DFT results

Formula  Space group  System  Method  Remark  Volume [Å3/atom]  measured
AtI3  Cmc21  -  PET-MAD-S 1.6+D3(BJ) (machine-learned potential)  -  45.6  -
Ir2CuTa  Fm-3m  -  PBEsol  -  14.3  -
SrCuSb  P-6m2  -  LDA  -  24.5  -
CdZn3Te2Se2  Pmm2  -  MACE-MPA-0 (machine-learned potential)  -  28.2  -
VTaGe4  C2/m  at 20 GPa  PET-MAD-S 1.6 (machine-learned potential)  -  13.6  -
CdHgS2  P-4m2  1 + 1 superlattice  r2SCAN  -  25.7  -
Ti2Ru4AgAl3  P4mm  -  PET-OMat-S (machine-learned potential)  -  14.6  -
In5GaAsP3Sb2  P1  -  MACE-MPA-0+D3(BJ) (machine-learned potential)  -  28.0  -
Sn6Si3Ge  R3m  +0.5% uniaxial strain along [11-20]  LDA  -  27.5  -
Cu2GaAlSe4  I-42m  -  PBEsol  -  21.4  -
BaSr2CaSe4  P2/m  -  HSE06  -  31.2  -
Ba2LaRuO6  R-3  -2% uniaxial strain along [11-20]  r2SCAN  not the ground state  15.6  unstrained Ba2LaRuO6 (P-1): volume 15.59 Å³/atom (diffraction)
ZnTiTeO6  P312  -  PBEsol  -  11.1  -
Ta5V  P4/mmm  -  SevenNet-l3i5 (machine-learned potential)  -  17.5  -
MgHf2C  P63/mmc  -  r2SCAN-L  -  18.0  -
CuAsN2  I-42d  -  r2SCAN  -  11.1  -
MoIr2Ga  P4/mmm  -  PET-OMat-S (machine-learned potential)  -  14.6  -
SOF2  P1  -  HSE06+D3(BJ)  -  17.9  -
Y2CuIn  Fm-3m  -  PBEsol  -  23.3  -
Ga3Al2BAs6  P3m1  -0.8% biaxial strain in the (0001) plane  LDA  -  20.6  -
Mg3SnSe4  P4/mmm  -  PET-OMat-S (machine-learned potential)  -  23.0  -
Cu2TlAlSeS3  P1  -  PBEsol  -  20.6  -
Ni5SiAs  P4/mmm  +1% uniaxial strain along [001]  PET-OMat-S (machine-learned potential)  -  11.9  -
PdAg3Zn4  P4/mmm  -  r2SCAN+D3(BJ)-ATM+SOC  -  14.9  -
Ir2CuAl6  P-3m1  -  rVV10  -  17.2  -
HfTiSi  P4/nmm  -  r2SCAN  -  17.1  -
NaLiZnS2  P3m1  -  PET-OMAD-S+D3(BJ) (machine-learned potential)  -  17.0  -
BeZnSTe  R3m  +1.6% uniaxial strain along [0001]  r2SCAN  -  21.5  -
Sc2S3  R-3  at 2 GPa  PBEsol  -  20.4  -
In4GaAs3Sb2  R3m  -  N12  -  29.7  -
FeIr3  P4/mmm  +2.25% biaxial strain in the (001) plane  PBEsol  -  13.7  -
Sr2SeTe  R3m  -  PBEsol  -  33.0  -